When BaSi2 (P6/mmm) (+0.5% uniaxial strain along [11-20]) is calculated with r²SCAN (remark: without LO-TO splitting), the maximum zone-center phonon frequency (no LO-TO splitting) is 428 cm⁻¹. Experiment gives BaSi2 (orthorhombic, Pnma) a highest zone-centre phonon of 486 cm⁻¹ (film, Raman microscopy).
We ran SevenNet-l3i5 (machine-learned potential) on calcium difluoride (Fm$\bar{3}$m, #225) (+1.12% shear deformation between [110] and [001]) (remark: without LO-TO splitting) and found that its maximum zone-center phonon frequency (no LO-TO splitting) is 303 cm⁻¹. When unstrained CaF2 (fluorite, Fm-3m) is measured, the highest zone-centre phonon is 320 cm⁻¹ (Raman spectroscopy).
We ran MACE-MPA-0 (machine-learned potential) on ordered Ga$_{0.6}$Al$_{0.4}$P$_{0.6}$As$_{0.4}$ (Imm2, #44) (fixed In$_{3}$Al$_{2}$P$_{3}$As$_{2}$ cell) (remark: without LO-TO splitting) and found that its maximum zone-center phonon frequency (no LO-TO splitting) is 357 cm⁻¹.
When ordered In$_{0.8}$Ga$_{0.2}$P$_{0.8}$Sb$_{0.2}$ (Imm2, #44) (under 4.5 GPa) is calculated with PET-MAD-S 1.6 (machine-learned potential) (remark: without LO-TO splitting), the maximum zone-center phonon frequency (no LO-TO splitting) is 360 cm⁻¹.
When Cu$_{2}$SrSe$_{2}$ (P$\bar{3}$m1, #164) is calculated with SevenNet-0 (machine-learned potential) (remark: without LO-TO splitting), the maximum zone-center phonon frequency (no LO-TO splitting) is 182 cm⁻¹.
We ran HSE06+D3(BJ) on SnSc$_{2}$Si$_{3}$O$_{11}$ (P1, #1) (remark: without LO-TO splitting) and found that its maximum zone-center phonon frequency (no LO-TO splitting) is 1097 cm⁻¹.
We ran PET-OMAD-S (machine-learned potential) on IrAl7 (Pmmm) (remark: without LO-TO splitting) and found that its maximum zone-center phonon frequency (no LO-TO splitting) is 411 cm⁻¹.
When SnBrI3 (P21) (at 3 GPa) is calculated with r²SCAN+D3(BJ) (remark: doubtful; without LO-TO splitting), the maximum zone-center phonon frequency (no LO-TO splitting) is 263 cm⁻¹.
When AlNiSc$_{2}$ (Pmm2, #25) is calculated with PBEsol (remark: without LO-TO splitting), the maximum zone-center phonon frequency (no LO-TO splitting) is 370 cm⁻¹.
When Mo2CrS2Se4 (P3m1) is calculated with LDA (remark: not the ground state; doubtful; without LO-TO splitting), the maximum zone-center phonon frequency (no LO-TO splitting) is 477 cm⁻¹.
We ran PBEsol on ordered GeSe$_{0.8}$Te$_{0.2}$ (I4/mmm, #139) (remark: without LO-TO splitting) and found that its maximum zone-center phonon frequency (no LO-TO splitting) is 169 cm⁻¹.
We ran MACE-MPA-0 (machine-learned potential) on AlTiIrW (F$\bar{4}$3m, #216) (fixed NbIrTiAl cell) (remark: without LO-TO splitting) and found that its maximum zone-center phonon frequency (no LO-TO splitting) is 254 cm⁻¹.